[r²SCANh+SOC] BiInO3 (bismuth indium oxide) [#8]: calculated band gap = 3.7 eV
[r²SCAN+D3(BJ)] AlBNAs [#38] (remark: doubtful): directional harmonic mean hole mass ⟨1/mh*⟩⁻¹ = 0.360 m_0
[DFT-r2SCAN] ZnTiO3 (zinc titanium oxide) [#36], +3% [010] uniaxial strain, lateral dimensions fixed: calculated lowest direct bandgap = 2.825 eV; vs experimental value: unstrained ZnTiO3 (R-3): band gap = 3.1 eV
[DFT-HSE06] Cd2Ge2AsP3 [#5], uniaxial strain ε = -1% along [100]: calculated band gap = 1.4 eV
[DFT-HSE06] HfZrMo2Si2 (hafnium zirconium molybdenum silicide) [#107]: ΔHf = -0.7 eV/atom
[PET-OMat-S (machine-learned potential)] InBSb2 [#115], uniaxial strain ε = +2% along [100] (remark: without LO-TO splitting): highest-frequency Γ mode without LO–TO splitting = 477 1/cm
[DFT-r2SCAN] Ge3Si2C3 [#42]: lowest zone-center optical phonon frequency (negative if imaginary) = 175.2 1/cm
[DFT-PBEsol] elpasolite BiAgCs2Cl6: directional harmonic mean hole mass ⟨1/mh*⟩⁻¹ = 0.393 m_0, Hill shear modulus = 10.07 GPa, VRH Young's modulus = 27.20 GPa, elastic modulus C11 = 48.79 GPa, elastic modulus C12 = 20.88 GPa; vs experimental value: C11 = 42.8 GPa (single crystal, 293 K, Brillouin light scattering), C12 = 21.2 GPa (single crystal, 293 K, Brillouin light scattering)